CoNi4 [R-3m, #166] by PBEsol => electronic density of states near the Fermi level (within about 0.4 eV) 1.344 states/eV per atom, spin polarization near E_F -64.30 %, largest local spin magnetic moment μ_spin 1.693 μ_B
Ag2CdGeSe3Te [Amm2, #38] by PET-OMAD-S (machine-learned potential) => bulk modulus B 47 GPa
CaNiCu4 [P-6m2, #187], Mg incorporated on the Ca sublattice (Mg_Ca), Mg doping level: 16.7% by r2SCAN => length of lattice vector a 4.976 angstrom, lattice constant c 3.965 angstrom, doped-site bond distance d_avg, averaged over the 18 nearest neighbours 3.032 angstrom, volume change per atom -1.171 %
SrAgBi [Pnma] by PBEsol => atomic volume 28.0 A^3/atom; vs experiment: SrAgBi (P63/mmc): volume = 29.10 Å³/atom (diffraction)